## Sc₂HfO (P6₃/mmc)
OFR2 results
density of states within about 0.2 eV of the Fermi level: 0.807 states/eV per atom

## L12 Pt3Sn (Pm-3m), +3.6% shear strain between [110] and [001]
r2SCAN+SOC results
density of states within about 0.2 eV of the Fermi level: 0.326 states/eV per atom
mean Fermi velocity: 2.622 10⁵ m/s
energy relative to the unstrained cell: 4.829 meV/atom
shear stress: 2.631 GPa

## Sc₅Pt₄Li (P4/mmm), -1.6% biaxial strain in the (001) plane
DFT-r2SCAN results
density of states within about 0.2 eV of the Fermi level: 0.701 states/eV per atom
mean in-plane stress, positive in tension: -2.567 GPa

## La2Ni2SnSiAs2 (P4mm), +0.5% biaxial strain in the (001) plane
DFT-PBEsol results
density of states within about 0.2 eV of the Fermi level: 0.627 states/eV per atom
energy relative to the unstrained cell: 0.487 meV/atom
mean in-plane stress, positive in tension: 0.753 GPa

## AgPd2Zn (Fm-3m), started as Fm-3m
optB88-vdW results
density of states within about 0.2 eV of the Fermi level: 0.214 states/eV per atom
mean Fermi velocity: 8.754 10⁵ m/s

## Ti5VRhNi (Pmm2)
DFT-HSE06 results
density of states within about 0.2 eV of the Fermi level: 0.711 states/eV per atom

## PdPt₂Si₄ (R3̄m), -1.6% biaxial strain in the (0001) plane
DFT-r2SCAN results
density of states within about 0.2 eV of the Fermi level: 0.311 states/eV per atom
energy relative to the unstrained cell: 8.330 meV/atom
mean in-plane stress, positive in tension: -5.281 GPa

## NaGaAs (C2/m)
DFT-PBEsol results
density of states within about 0.2 eV of the Fermi level: 0.101 states/eV per atom

## USn₂ (Cmmm)
TASK results
density of states within about 0.2 eV of the Fermi level: 0.968 states/eV per atom
spin polarisation near the Fermi level: 58.53 %
largest spin moment on one atom: 2.646 μB
lab value: ordered moment = 1.56 μB (for U, 1.5 K, neutron powder diffraction)

## Ru₉Pt (P6̄m2), +3.6% shear strain between [1-100] and [11-20]
DFT-r2SCAN results
density of states within about 0.2 eV of the Fermi level: 0.846 states/eV per atom
energy relative to the unstrained cell: 10.06 meV/atom
shear stress: 6.613 GPa

## V5Se2S2 (C2/m), +3.6% biaxial strain in the (001) plane
optB86b-vdW results
density of states within about 0.2 eV of the Fermi level: 0.755 states/eV per atom

## Ti5Ta (P-62m), +2.4% uniaxial strain along [0001], other dimensions held
mTASK results
density of states within about 0.2 eV of the Fermi level: 1.220 states/eV per atom